Simulation summary

When AgSbTi2O6 [R3] is calculated with DFT-PBEsol (remark: doubtful: it includes the strain energy of another functional's geometry), the formation energy from the elements is -2.14 eV/atom.
When HfWO5 [Amm2] is calculated with DFT-r2SCAN (remark: doubtful: it includes the strain energy of another functional's geometry), the formation energy from the elements is -2.83 eV/atom.
We ran DFT-PBEsol on W2TeCrO12 [Pmmm] (constrained to the W2TeMoO12 lattice) (remark: doubtful) and found that its average nearest-neighbor distance ⟨dNN⟩ is 1.879 Å and its ⟨d⟩ from the Cr site to its 6 NNs is 1.863 Å.
When In6PAs3Sb2 [Pmm2] is calculated with PET-MAD-S 1.6+D3(BJ) (machine-learned potential), the G_VRH is 24.35 GPa, the Young's modulus (Voigt–Reuss–Hill average) is 63.60 GPa, the ν_VRH is 0.306, the empirically estimated Vickers hardness is 3.677 GPa, the aggregate compressional wave velocity VP is 3.953 km s⁻¹ and the S-wave velocity of the polycrystalline material is 2.091 km s⁻¹.
When marcasite-type RuAs2 (biaxially strained by +2.4% in the (001) plane) is calculated with MS2, the volume per atom is 17.1 Å³/atom. Experimentally, unstrained RuAs2 (Pnnm) has a volume of 16.61 Å³/atom (diffraction).
We ran PBE+U on EuAgHg [Pnma] and found that its magnetic moment is 2.43 μ_B/atom.
We ran DFT-PBE on high-temperature tetragonal La2CuO4 (biaxially strained by +2.4% in the (110) plane) and found that its volume per atom is 14.1 Å³/atom. Experimentally, unstrained La2CuO4 (Cmce) has a volume of 13.58 Å³/atom (diffraction).
When YScInN3 [P-3m1] (P-3m1-ordered, unlike-pair fraction 0%) is calculated with DFT (LDA), the calculated band gap is 0.50 eV.